AlMn3V2 (space group Cmmm, No. 65) | r2SCAN (remark: doubtful) | magnetic moment 0.67 μB per atom
GaCuMn (space group P63/mmc, No. 194) | MS-PBEl | magnetic moment 1.10 μB per atom
LuCoPO (space group P4/nmm), -0.75% biaxial strain in the (001) plane | HSE06 | magnetic moment 0.16 μB per atom
GaCoFe2 (space group F-43m, No. 216) | revTPSS | magnetic moment 1.30 μB per atom; vs measured: GaCoFe2 (L2_1, Fm-3m): saturation moment per atom = 1.27 μB
MnSi2 (space group P6422, No. 181) | WC | magnetic moment 0.33 μB per atom
NiFe2Mn (space group I4/mmm, No. 139), (001)-plane biaxial strain: +2% | PBEsol+SOC (remark: doubtful) | magnetic moment 0.51 μB per atom
PdNi2Al (space group P4/mmm), -1.5% uniaxial strain along [001], other dimensions held | LDA | magnetic moment 0.10 μB per atom
HfFe2CaO6 (space group R3, No. 146) | r2SCAN+rVV10 (remark: not the ground state) | magnetic moment 1.00 μB per atom
Al3CoIr2 (space group P4/mmm, No. 123) | optB88-vdW | magnetic moment 0.05 μB per atom
Mn3AuN (space group Pm-3m) | r2SCAN+SOC (remark: not the ground state) | magnetic moment 2.21 μB per atom
WVSe2Te2 (space group P3m1, No. 156) | LDA+SOC | magnetic moment 0.12 μB per atom
GaPrSe2 (space group Pm, No. 6) | HISS | magnetic moment 0.50 μB per atom
Pb2RuNaO6 (space group R3, No. 146) | HSE06 (remark: doubtful: it relaxed to a cell whose proportions differ from the given one's by over 8%) | magnetic moment 0.30 μB per atom
Re2NiO8 (space group P-3m1, No. 164), (0001)-plane biaxial strain: +2% | HSE06 | magnetic moment 0.18 μB per atom
Ga2Ni2RuCuCr2 (space group C222, No. 21) | LDA+SOC (remark: not the ground state) | magnetic moment 0.46 μB per atom
Cu5Co (space group Cmmm, No. 65), lattice parameters set to PdCu5 values | WC | magnetic moment 0.23 μB per atom
MnTiTe4 (space group P-3m1, No. 164), at a pressure of 1 GPa | MS-B86bl | magnetic moment 0.51 μB per atom
L10 PtCo (space group P4/mmm, No. 123) | AM05 | magnetic moment 1.10 μB per atom; vs measured: net moment = 1.2 μB/atom
FeC2N2S2 (space group P-1, No. 2) | r2SCAN+rVV10 (remark: doubtful) | magnetic moment 0.00 μB per atom
Fe3GaSi2 (space group P6/mmm) | PBEsol+SOC | magnetic moment 0.00 μB per atom
VPSe (space group Immm, No. 71), lattice parameters set to NbPSe values | PBEsol | magnetic moment 0.04 μB per atom
EuMnSbF (space group Pmmn), at 3 GPa | SOGGA11-X | magnetic moment 0.00 μB per atom
MnCo2Sn (space group Fm-3m), -1.5% biaxial strain in the (001) plane | LDA | magnetic moment 1.25 μB per atom; vs measured: unstrained MnCo2Sn (Fm-3m): saturation moment per atom = 1.27 μB (saturation magnetisation)
Ga3Co2Mn (space group P4/mmm, No. 123) | PBEsol+SOC | magnetic moment 0.42 μB per atom